compound  space group  system  experimental value  theory  remark  result
C5H10N2NiO8  P-1, triclinic  at 2 GPa  -  r2SCAN+rVV10  without LO-TO splitting  highest Γ-point phonon frequency 3574 cm^-1
Cs2SnPbSe6  P1, triclinic  -2% equibiaxial strain in (001)  -  r2SCAN  -  atomic volume 36.2 Å3/atom
Ag2SiS3  P21/c, monoclinic  ε_[010] = +3%, uniaxial  -  r2SCAN  -  longest Si–neighbour distance in the first coordination sphere 2.183 angstrom; average strain perpendicular to the loading direction -1.129 %
wurtzite magnesium telluride  -  -  -  r2SCAN  -  bulk modulus K 38 GPa
Pb2MnTe4  R-3m, rhombohedral  -  -  LDA  -  net magnetization 0.49 μB/atom
IrBO3  R-3c, rhombohedral  -  -  HSE06  -  calculated lowest direct band-gap energy E_dir 3.569 eV; median optical transition energy 9.883 eV
RbCrI3  C2/m, monoclinic  magnetic ordering: ferromagnetic  -  PBEsol  -  lattice constant a 13.63 angstrom; cell parameter along the b axis 7.876 angstrom; unit-cell edge length c 6.718 angstrom; mass density 4.787 g cm⁻³; average distance from each atom to its closest neighbor 2.986 angstrom; conventional-cell β 94.66 °
Pb6S2SeTe3  C2/m  -  -  SevenNet-0 (machine-learned potential)  -  bulk modulus K 41 GPa
Co3Mn  P-6m2, hexagonal  -  Co0.75Mn0.25 (alloy, Fm-3m): ordered moment = 0.6 μB (for Co, average moment)  r2SCAN+rVV10  -  average DOS within approximately ±0.2 eV of the Fermi level 0.850 states/eV per atom; mean Fermi velocity ⟨v_F⟩ 2.727 10⁵ m/s; spin polarization near E_F -66.43 %; max. atomic spin moment m_s 3.448 Bohr magnetons
Cs2AuAs  Cmcm, orthorhombic  -  -  HSE06  -  calculated band gap 1.48 eV
Zn6S5Se  R3m, rhombohedral  -  -  HSE06  -  calculated band gap 2.77 eV
ordered Zn0.4Cd0.6Se0.1S0.1Te0.8  P1, triclinic  -1% equibiaxial strain in (001)  -  MACE-MPA-0 (machine-learned potential)  -  atomic volume 31.7 Å3/atom